Calculated properties

DFT-r2SCAN run on Fe2 Ta1 Ti1 (space group No. 225) (remark: doubtful) finished: C12 = 97.74 GPa, C44 = 82.57 GPa, maximum local spin moment = 1.371 Bohr magnetons, Hill-averaged Poisson ratio = 0.271, v_L (polycrystal) = 5.322 km/s, speed of sound (shear waves, polycrystal) = 2.985 km/s
DFT-PBE run on rock-salt chromium nitride (remark: not the ground state) finished: C12 = 113.4 GPa, C44 = 89.01 GPa, maximum local spin moment = 2.414 Bohr magnetons, Hill-averaged Poisson ratio = 0.279, v_L (polycrystal) = 7.407 km/s, speed of sound (shear waves, polycrystal) = 4.100 km/s; vs experiment: ordered moment = 2.4 μB (for Cr, in the orthorhombic phase below the Néel point, by neutron diffraction); CrN (Fm-3m): Poisson's ratio = 0.22 (film)